First-principles data

Compound  Space group  System  Method  Remark  Result  experiment
orthorhombic Au3Si  No. 25  -  PBEsol  -  average volume per atom 16.9 Å3/atom  -
Li3BN2  P42/mnm  at 15 GPa  LDA  -  lowest zone-center optical phonon frequency (negative if imaginary) 61.30 1/cm  -
rhombohedral Rb2KAu3Bi2  No. 166  at 2 GPa  HSE06  -  computed lowest direct bandgap 1.618 eV  -
trigonal InAl2AsBi2  No. 156  -  MS1  -  average volume per atom 31.0 Å3/atom  -
orthorhombic Zr2VB4  No. 71  +1.2% (001) biaxial strain  r²SCAN  -  computed bandgap 0.00 eV  -
3C-SiC  -  -  MACE-MPA-0 (machine-learned potential)  -  average volume per atom 10.6 Å3/atom  volume = 10.35 Å³/atom (diffraction)
rhombohedral Ba3MgO4  No. 167  -  PBEsol  -  C44 34.51 GPa; highest Γ-point phonon frequency of the simulation cell 629.6 1/cm; ν_H 0.315; polycrystalline longitudinal sound velocity 4.595 km s⁻¹; polycrystalline transverse sound velocity 2.388 km s⁻¹; Θ_D (elastic) 301.8 K  -
rhombohedral In4AlAs4Sb  No. 160  -  PET-MAD-S 1.6 (machine-learned potential)  -  lowest zone-center optical phonon frequency (negative if imaginary) 30.27 1/cm; κ_l,avg (300 K) 11.16 W/(m·K); basal-plane (⊥ c) lattice thermal conductivity at room temperature 12.52 W/(m·K); c-axis component of the lattice thermal conductivity tensor at room temperature 8.446 W/(m·K); κ_l,avg (300 K, no isotope scattering) 11.19 W/(m·K)  -
Lu4SnN2S  P-6m2  -  HSE06  -  E_f -1.58 eV/atom  -
HSbS2  C2/m  +2.4% biaxial strain in the (010) plane  HSE06+D3(BJ)  without LO-TO splitting  highest optical phonon frequency at Γ 2629 1/cm  -
rhombohedral Hg2Zn3S3Te2  No. 160  -  PET-MAD-S 1.6 (machine-learned potential)  -  Voigt–Reuss–Hill shear modulus 20.74 GPa; Young's modulus E in the Hill approximation 55.12 GPa; C11 77.47 GPa; C12 39.53 GPa; C13 36.30 GPa; C33 107.1 GPa  -
tetragonal Li2RbPSe4  No. 121  -  vdW-DF-C09  -  m_h* (harmonic average over directions) 1.485 mₑ  -
bcc TeF6  No. 229  -  HSE06+D3  doubtful: two programs disagree under rev-vdW-DF2  computed lowest direct bandgap 7.409 eV  -
δ-GaSe  -  uniaxially strained by -1% along [1-100]  r2SCAN+D3(BJ)  -  lowest zone-center optical phonon frequency (negative if imaginary) 12.25 1/cm  -
CaScTeSe  R3m  -  HSE06  doubtful: it includes the strain energy of another functional's geometry  E_f -1.71 eV/atom  -
hexagonal Cr2GaB  No. 194  -  HSE06  -  lowest zone-center optical phonon frequency (negative if imaginary) 118.9 1/cm  -